Computed values

We ran HSE06 hybrid DFT on Co$_{2}$HfGa in #123 (remark: without LO-TO splitting) and found that its ω$_{max}$(Γ) is 245 cm-1.

When TiVSi in P4/nmm (+1% uniaxial strain along [100]) is calculated with MACE-MPA-0 (machine-learned potential) (remark: without LO-TO splitting), the ω$_{max}$(Γ) is 374 cm-1.

We ran MACE-MPA-0 (machine-learned potential) on Ta$_{2}$AlCo$_{5}$ in #21 (+2.4% uniaxial strain along [100], other dimensions held) (remark: without LO-TO splitting) and found that its ω$_{max}$(Γ) is 309 cm-1.

We ran PET-OMat-S (machine-learned potential) on InSbSe$_{2}$ in #166 (remark: without LO-TO splitting) and found that its ω$_{max}$(Γ) is 144 cm-1.

We ran DFT (PBEsol) on InAlGe$_{2}$ in #123 (remark: without LO-TO splitting) and found that its ω$_{max}$(Γ) is 202 cm-1.

We ran DFT (PBEsol) on CsRbLi2Te2 in P4mm (remark: without LO-TO splitting) and found that its ω$_{max}$(Γ) is 315 cm-1.

When Mg$_{2}$SSe in #122 (-2% biaxial strain in the (001) plane) is calculated with DFT (PBEsol) (remark: without LO-TO splitting), the ω$_{max}$(Γ) is 344 cm-1.

When InAlP$_{2}$ in #115 is calculated with BLYP (remark: without LO-TO splitting), the ω$_{max}$(Γ) is 402 cm-1.

When Sc$_{2}$InGaN$_{4}$ in #160 is calculated with r2SCAN meta-GGA (remark: without LO-TO splitting), the ω$_{max}$(Γ) is 655 cm-1.

When Ag2Au in I4/mmm (on the lattice of Pd2Au) is calculated with EAM (force field) (remark: without LO-TO splitting), the ω$_{max}$(Γ) is 190 cm-1.

When CdZn4Se2Te3 in R3m (-2% uniaxial strain along [1-100]) is calculated with PET-OMat-S (machine-learned potential) (remark: without LO-TO splitting), the ω$_{max}$(Γ) is 213 cm-1.

We ran PET-OMAD-S (machine-learned potential) on RbIn$_{4}$I$_{5}$ in #87 (+2.25% biaxial strain in the (001) plane) (remark: without LO-TO splitting) and found that its ω$_{max}$(Γ) is 118 cm-1.

We ran MACE-MPA-0 (machine-learned potential) on Hf$_{4}$N in #221 (remark: without LO-TO splitting) and found that its ω$_{max}$(Γ) is 446 cm-1.

When LaFClI in #160 (+1.5% biaxial strain in the (0001) plane, other dimensions held) is calculated with PET-MAD-S 1.6+D3(BJ) (machine-learned potential) (remark: without LO-TO splitting), the ω$_{max}$(Γ) is 276 cm-1.

We ran DFT (PBEsol) on Zn$_{4}$STe$_{3}$ in #8 (remark: without LO-TO splitting) and found that its ω$_{max}$(Γ) is 294 cm-1.

We ran non-SCC DFTB (tight binding) on β-cristobalite silicon(IV) oxide in #122 (+1.5% shear strain between [110] and [001]) (remark: without LO-TO splitting) and found that its ω$_{max}$(Γ) is 1173 cm-1. When unstrained SiO2 (P42/mnm) is measured, the highest zone-centre phonon is 966.2 cm⁻¹ (Raman).

We ran DFT (PBEsol) on Bi$_{2}$O$_{2}$Se (bismuth oxyselenide) in #139 (at 2.5 GPa) (remark: without LO-TO splitting) and found that its ω$_{max}$(Γ) is 447 cm-1.

We ran DFT (PBEsol) on Ti4MoAl3 in P4/mmm (remark: without LO-TO splitting) and found that its ω$_{max}$(Γ) is 324 cm-1.

We ran DFT-LDA on Sn$_{3}$SeTe$_{2}$ in #164 (on the lattice of Ge3SeTe2) (remark: without LO-TO splitting) and found that its ω$_{max}$(Γ) is 181 cm-1.

We ran PET-OMat-S (machine-learned potential) on CuAl in #221 (+2.4% biaxial strain in the (001) plane) (remark: without LO-TO splitting) and found that its ω$_{max}$(Γ) is 246 cm-1.

When Si$_{4}$C$_{3}$Ge in #215 is calculated with r2SCAN meta-GGA (remark: without LO-TO splitting), the ω$_{max}$(Γ) is 665 cm-1.

When Al$_{2}$In$_{2}$PAsSb$_{2}$ in #42 (-2% uniaxial strain along [100]) is calculated with HSEsol (remark: without LO-TO splitting), the ω$_{max}$(Γ) is 389 cm-1.

We ran r2SCAN meta-GGA on Ba$_{2}$OsBiO$_{6}$ in #148 (-0.75% uniaxial strain along [1-100]) (remark: not the ground state; doubtful: the cells may differ in a second way, such as a distortion that only some of them made, so their differences needn't come from the stated change; without LO-TO splitting) and found that its ω$_{max}$(Γ) is 734 cm-1.

We ran HSE06 hybrid DFT on InAlPSb in #17 (remark: without LO-TO splitting) and found that its ω$_{max}$(Γ) is 373 cm-1.